Calculations on Al5Cu3Zn2 (space group Cm) (+2.4% [001] uniaxial strain) with PET-OMAD-S (machine-learned potential) yield a V/N of 14.6 Å³/atom.

Calculations on Ba2HfO6Zr (space group P4/mmm) with DFT (LDA) yield an E_f of -3.73 eV/atom.

With DFT-PBEsol, we obtain for In7Nb (space group Im-3m) an average DOS within approximately ±0.2 eV of the Fermi level of 0.861 states/eV per atom.

Calculations on AlGaN2 (space group P3m1) (P3m1 configuration, 17% heteroatomic pairs) with DFT (LDA) (remark: doubtful: it includes the strain energy of another functional's geometry) yield an E_f of -1.28 eV/atom.

Calculations on O4SnZr (space group Cmmm) (ε_biax = -3% in the (010) plane) with DFT-PBE yield an E(ε) − E(0) of 41.10 meV/atom and a mean in-plane stress σ_∥ (positive = tensile) of -18.10 GPa.

With DFT-PBEsol, we obtain for Ba2O6SnZr (space group P4/mmm) a static dielectric constant ε_0 of 30.6.

Calculations on a sheet of BiGeSbTe4 with DFT (LDA) yield a calculated lowest direct band-gap energy E_dir of 0.574 eV.

With rev-vdW-DF2, we obtain for O6Si2Zr (space group C2) a calculated lowest direct band-gap energy E_dir of 5.366 eV.

With PET-OMAD-S (machine-learned potential), we obtain for Al2As5Ga2In (space group Cm) a V/N of 23.8 Å³/atom.

With CHGNet 0.3.0 (machine-learned potential), we obtain for FeNaO2 (space group R-3m) a V/N of 11.0 Å³/atom. When FeNaO2 (Pna21) is measured, the volume is 13.60 Å³/atom (diffraction).

Calculations on orthorhombic SrSnO3 (space group Pnma) with DFT-r2SCAN yield a calculated energy gap of 2.59 eV. As measured, it has an optical gap of 4.06 eV (perovskite).

With DFT-PBEsol, we obtain for O2Ti (space group Fm-3m) (in the ZrO2 lattice) a mean NN distance of 2.194 Å and a mean Ti-site bond distance (CN = 8) of 2.194 Å.

With DFT-PBE, we obtain for As6GaIn6P (space group Imm2) (under +2.4% shear between [010] and [001]) a mean NN distance of 2.617 Å, a shortest As–neighbor distance in the first coordination shell of 2.532 Å and a maximum first-shell bond length around arsenic of 2.680 Å.

With DFT-PBEsol, we obtain for LaO6PbTi2 (space group R32) (in the PbLaFe2O6 lattice) an average DOS within approximately ±0.2 eV of the Fermi level of 0.252 states/eV per atom.

With DFT-PBEsol, we obtain for BaGa2HfO6 (space group I-42m) a hole conductivity effective mass (directional harmonic mean) of 1.015 m₀.

With rev-vdW-DF2, we obtain for Br2GeI2Sn (space group R3m) (remark: doubtful) a hole conductivity effective mass (directional harmonic mean) of 2.036 m₀.